γ-Ni by PET-OMat-S (machine-learned potential) => longitudinal speed of sound in a polycrystal 6.044 km/s, transverse speed of sound in a polycrystal 3.207 km/s, elastic Debye temperature 483.2 K [lab value: longitudinal speed of sound = 6.04 km/s (polycrystal, 295 K), transverse speed of sound = 2990 m/s, Debye temperature = 390 K (fcc)]
L12 Pd3Mn by MACE-MPA-0 (machine-learned potential) => longitudinal speed of sound in a polycrystal 4.628 km/s, transverse speed of sound in a polycrystal 2.361 km/s, elastic Debye temperature 316.6 K
cubic Ag (Fm-3m) by GFN1-xTB (tight binding) => longitudinal speed of sound in a polycrystal 3.867 km/s, transverse speed of sound in a polycrystal 1.524 km/s, elastic Debye temperature 192.9 K [lab value: longitudinal speed of sound = 3.6 km/s (approximate), transverse speed of sound = 1.6 km/s (isotropic), Debye temperature = 216 K (single crystal, from elastic constants, from literature single-crystal elastic constants)]
cubic ZrC (Fm-3m), fixed TaC cell by PET-OMat-S (machine-learned potential) => longitudinal speed of sound in a polycrystal 9.577 km/s, transverse speed of sound in a polycrystal 5.543 km/s, elastic Debye temperature 818.2 K [lab value: unstrained ZrC (NaCl type, Fm-3m): Debye temperature = 617 K (298 K, diffraction, X-ray Debye-Waller factors)]
Cs2SnF6 (Fm-3m) by PET-MAD-S 1.6+D3(BJ) (machine-learned potential) => longitudinal speed of sound in a polycrystal 3.155 km/s, transverse speed of sound in a polycrystal 2.059 km/s, elastic Debye temperature 244.2 K
cubic ScPt3 (Pm-3m), fixed GdPt3 cell by MACE-MPA-0 (machine-learned potential) => longitudinal speed of sound in a polycrystal 3.710 km/s, transverse speed of sound in a polycrystal 2.007 km/s, elastic Debye temperature 254.4 K
NiAl2 (Fm-3m), on the lattice of AuAl2 by SevenNet-0 (machine-learned potential) => longitudinal speed of sound in a polycrystal 4.768 km/s, transverse speed of sound in a polycrystal 2.748 km/s, elastic Debye temperature 342.9 K
inverse perovskite Ba3PbO (Pm-3m) by PBEsol => longitudinal speed of sound in a polycrystal 3.410 km/s, transverse speed of sound in a polycrystal 2.043 km/s, elastic Debye temperature 211.1 K
cubic Sr6SnPbO2 (Fm-3m), fixed Ca6SnPbO2 cell by SevenNet-0 (machine-learned potential) => longitudinal speed of sound in a polycrystal 5.145 km/s, transverse speed of sound in a polycrystal 2.597 km/s, elastic Debye temperature 305.0 K
cubic V4CN3 (Pm-3m), under 7.5 GPa pressure by GFN1-xTB (tight binding) => longitudinal speed of sound in a polycrystal 7.026 km/s, transverse speed of sound in a polycrystal 3.677 km/s, elastic Debye temperature 609.4 K
L12 YIn3 by PET-OMat-S (machine-learned potential) => longitudinal speed of sound in a polycrystal 3.228 km/s, transverse speed of sound in a polycrystal 1.590 km/s, elastic Debye temperature 181.1 K
rock-salt VC (Fm-3m) by GFN1-xTB (tight binding) => longitudinal speed of sound in a polycrystal 7.829 km/s, transverse speed of sound in a polycrystal 4.376 km/s, elastic Debye temperature 703.1 K
hexagonal diamond (C) by LDA => longitudinal speed of sound in a polycrystal 18.23 km/s, transverse speed of sound in a polycrystal 12.33 km/s, elastic Debye temperature 2262 K [lab value: C (diamond, Fd-3m): longitudinal speed of sound = 18000 m/s (average value), transverse speed of sound = 12.8 km/s, Debye temperature = 2230 K]
cubic Ni3Si (Pm-3m), fixed Ni3Ge cell by PET-OMat-S (machine-learned potential) => longitudinal speed of sound in a polycrystal 6.083 km/s, transverse speed of sound in a polycrystal 3.426 km/s, elastic Debye temperature 504.9 K
half-Heusler TiNiGe by MACE-MPA-0+D3(BJ) (machine-learned potential) => longitudinal speed of sound in a polycrystal 5.981 km/s, transverse speed of sound in a polycrystal 3.221 km/s, elastic Debye temperature 438.1 K
TiRu2Al (Fm-3m), on the lattice of TiNi2Al by MACE-MPA-0 (machine-learned potential) => longitudinal speed of sound in a polycrystal 7.809 km/s, transverse speed of sound in a polycrystal 4.045 km/s, elastic Debye temperature 577.7 K
cubic CoGe (Pm-3m) by PET-OMat-S (machine-learned potential) => longitudinal speed of sound in a polycrystal 4.456 km/s, transverse speed of sound in a polycrystal 1.526 km/s, elastic Debye temperature 222.4 K [lab value: CoGe (P213): Debye temperature = 403 K (calorimetric, T^3 term of the low-temperature heat capacity)]
perovskite SrMoO3 (Pm-3m) by PET-OMat-S (machine-learned potential) => longitudinal speed of sound in a polycrystal 6.217 km/s, transverse speed of sound in a polycrystal 3.010 km/s, elastic Debye temperature 423.5 K [lab value: Debye temperature = 510 K (polycrystal, 89% dense, from elastic constants, ultrasonic pulse-echo sound speeds)]
LiCaAuAl (F-43m) by SevenNet-l3i5 (machine-learned potential) => longitudinal speed of sound in a polycrystal 3.396 km/s, transverse speed of sound in a polycrystal 1.487 km/s, elastic Debye temperature 187.4 K
cubic LaPb3 (Pm-3m), fixed LaSn3 cell by PBEsol => longitudinal speed of sound in a polycrystal 3.324 km/s, transverse speed of sound in a polycrystal 1.731 km/s, elastic Debye temperature 193.7 K
Hg4SeS3 (P-43m) by LDA (remark: doubtful) => longitudinal speed of sound in a polycrystal 3.215 km/s, transverse speed of sound in a polycrystal 1.341 km/s, elastic Debye temperature 153.2 K
cubic KCdF3 (Pm-3m) by r2SCAN => longitudinal speed of sound in a polycrystal 4.915 km/s, transverse speed of sound in a polycrystal 2.429 km/s, elastic Debye temperature 315.5 K
cubic SrSnO3 (Pm-3m), fixed SrTiO3 cell by PET-OMAD-S (machine-learned potential) => longitudinal speed of sound in a polycrystal 7.815 km/s, transverse speed of sound in a polycrystal 4.210 km/s, elastic Debye temperature 615.1 K
cubic Ba2LaNbO6 (Fm-3m), fixed Ba2YNbO6 cell by PET-OMat-S (machine-learned potential) => longitudinal speed of sound in a polycrystal 6.238 km/s, transverse speed of sound in a polycrystal 3.098 km/s, elastic Debye temperature 414.1 K